1. layered lithium cobaltate in R-3m: r2SCAN meta-GGA cell volume per atom 7.9 Å³ per atom; vs observed: volume 8.06 Å³/atom (diffraction)
2. AgZn2AlTe4 in I-4: r2SCAN meta-GGA formation energy from the elements -0.49 eV per atom
3. CaIrSn$_{2}$ in Cmcm: r2SCAN meta-GGA crystal density 8.77 g/cc, formation energy with respect to competing phases -47 meV per atom, E$_{coh}$ per atom 4.56 eV per atom, DOS at the Fermi level 0.35 per eV per atom
4. Ge$_{3}$STe$_{2}$ in P-3m1: HSE06 hybrid DFT calculated band gap 0.38 eV
5. Al$_{2}$Os in I4/mmm, temperature: 300: r2SCAN meta-GGA lattice contribution to the thermal conductivity at 300 K, maximized over direction (Boltzmann equation, r2SCAN functional) 23.35 W/m·K, average LTC at 300 K excluding isotope scattering, from r2SCAN Boltzmann transport calculations 23.53 W/m·K, four-phonon contribution to the total scattering rate of heat-carrying phonons at 300 K (BTE, r2SCAN) 3.0 %, thermal-conductivity-weighted median phonon mean free path at 300 K from r2SCAN BTE calculations 67.2 nm, κ$_{ph}$,a (300 K, r2SCAN BTE) 23.35 W/m·K, lattice thermal conductivity along the b axis at 300 K (BTE, r2SCAN) 23.35 W/m·K
6. spinel MgSc$_{2}$Te$_{4}$: r2SCAN+rVV10 cell volume per atom 31.3 Å³ per atom
7. calcium nitride (Ca$_{3}$N$_{2}$) in Ia-3: GW (G₀W₀@r2SCAN) calculated band gap 2.19 eV; vs observed: band gap 1.55 eV (α, anti-bixbyite)
8. Ga$_{2}$Hf$_{6}$Ru(10-11) slab in P-62m: r2SCAN meta-GGA surface energy 2.01 J/m^2